First-principles data

At the rSCAN level, BaCl2 (Pnma) (-2.25% biaxial strain in the (100) plane) shows an electron band mass of 0.65 m₀.
Experimentally, LaNO2Zr (Pnma) has a band gap of 2.8 eV. At the HSE06@PBE level, LaNO2Zr (Pmma) shows a calculated bandgap energy of 2.53 eV.